MgSc₂Zn (No. 99); MACE-MPA-0 (machine-learned potential); mean atomic volume 21.2 A^3/atom
MgAl₂F₈ (No. 12); rVV10; max. Γ phonon freq. (computed cell) 816.2 cm^-1
pentacopper silicide (No. 189); GGA-PBEsol; bulk elastic modulus 171 GPa
Sc₂MoAl₃ (No. 166); GGA-PBEsol; formation enthalpy -0.41 eV per atom
K₂Mg₂SbP (No. 99), superlattice with a 1 + 1 repeat; PET-OMAD-S (machine-learned potential); mean phonon thermal conductivity κph at a temperature of 300 K 1.833 W/mK; κ_lat ⊥ c at 300 K 2.294 W/mK; c-axis component of the lattice thermal conductivity tensor at 300 K 0.913 W/mK; orientation-averaged phonon thermal conductivity at 300 K for isotopically pure material 1.852 W/mK
Al₅As₂Sb₃ (No. 160), constrained to the Ga₅As₂Sb₃ lattice; HSE06; calculated band gap 1.13 eV
Ag3Sb (Pmmn), +1.5% biaxial strain in the (010) plane; r²SCAN; length of lattice vector a 4.958 Å; cell length b 5.896 Å; lattice constant c 5.403 Å; D_calc 9.366 g/cm^3; average nearest-neighbor distance ⟨dNN⟩ 2.936 Å; min. Ag–1NN distance 2.925 Å [measured: Ag3Sb (Pmmn): a = 4.85, b = 5.99, c = 5.24 Å (diffraction, on the paper's own axes); unstrained Ag3Sb (dyscrasite, Pmm2): density = 9.72 g/cm³ (calculated from X-ray cell)]
CaPtAl2 (R3m), on the lattice of BaPtAl2; WC; near-Fermi-level density of states (DOS, window half-width ≈ 0.2 eV) 0.514 states/eV per atom; average Fermi velocity 5.968 10⁵ m/s
NaAgLi2ZrO4 (Cm); AM05 (remark: doubtful: it includes the strain energy of another functional's geometry); Na₂Li₂ZrO₄–Ag₂Li₂ZrO₄ mixing energy (C2/m endmembers as reference) 2.864 meV per atom
C15 ZrCr2 (Fd-3m); HSE06; near-Fermi-level density of states (DOS, window half-width ≈ 0.2 eV) 0.414 states/eV per atom
bismuth selenobromide (No. 186), (0001) biaxial strain, ε = +0.75%; PET-MAD-S 1.6+D3(BJ) (machine-learned potential); elastic strain energy 0.635 meV per atom; direction-averaged in-plane stress σip (positive for tension) 0.424 GPa
Mn2Fe2PdNi (P2/m); HSE06; net spin moment 2.64 μB per atom
V₄Pd (No. 69); r²SCAN; mean atomic volume 13.6 A^3/atom
BaLaCa₂Pt (No. 123), constrained to the BaSrCa₂Pt lattice; r2SCAN-L; calculated band gap 0.00 eV
Ni₃SeO₅ (No. 146); r2SCAN+rVV10; mean atomic volume 12.4 A^3/atom
TaPt₂Ni (No. 119); GGA-PBEsol; mean atomic volume 14.3 A^3/atom
KLiCdO₂ (No. 156); r²SCAN; mean atomic volume 14.5 A^3/atom
vanadium disulfide (No. 166); r2SCAN+rVV10 (remark: not the ground state; doubtful); mean atomic volume 17.5 A^3/atom
Cu2HgPbS4 (I-42m), on the lattice of Cu2HgGeS4; r²SCAN; min. optical phonon freq. at Γ (imag. as negative) 23.94 cm^-1
Rb₂AuAs (No. 63); r²SCAN; D_calc 5.580 g/cm^3; average nearest-neighbor distance ⟨dNN⟩ 3.013 Å; length of lattice vector a 10.46 Å; cell length b 7.731 Å; lattice constant c 6.518 Å; average of the 15 shortest interatomic distances from the Rb site 3.859 Å
InGa2AlSb4 (P-42m); LDA (remark: doubtful: it includes the strain energy of another functional's geometry); formation enthalpy -0.10 eV per atom
MoRh₅ (No. 189), constrained to the MoPd₅ lattice; HSE06; near-Fermi-level density of states (DOS, window half-width ≈ 0.2 eV) 0.760 states/eV per atom
YNi₂Si₂ (No. 139); r²SCAN; min. optical phonon freq. at Γ (imag. as negative) 142.8 cm^-1
Ga2SSe2 (Imm2); GGA-PBEsol; Debye temperature (elastic) 247.4 K
Sr3SnSe4 (Cmmm); r²SCAN; min. optical phonon freq. at Γ (imag. as negative) 24.79 cm^-1
NaB₂NbO₆ (No. 148); AM05; me* 1.33 mₑ
LuZrGe (No. 129), constrained to the ScZrGe lattice; GGA-PBEsol; room-temperature resistivity 39.4 μΩ·cm
YZn₂Ge (No. 123), (001)-plane biaxial strain: +2.4%, cell clamped out of plane; GGA-PBEsol; near-Fermi-level density of states (DOS, window half-width ≈ 0.2 eV) 0.305 states/eV per atom; average Fermi velocity 8.732 10⁵ m/s; elastic strain energy 13.35 meV per atom; direction-averaged in-plane stress σip (positive for tension) 4.676 GPa
MgCu2SnS4 (I-42m); HSE06; formation enthalpy -0.74 eV per atom
Ga₅N₂As₃ (No. 44); mBEEF; formation enthalpy -0.27 eV per atom
YZr₂Ni (No. 99); SCAN; formation enthalpy -0.18 eV per atom
KLaO₂ (No. 166), 7.5 GPa; GGA-PBEsol (remark: without LO-TO splitting); maximum zone-center phonon frequency (no LO-TO splitting) 443 cm^-1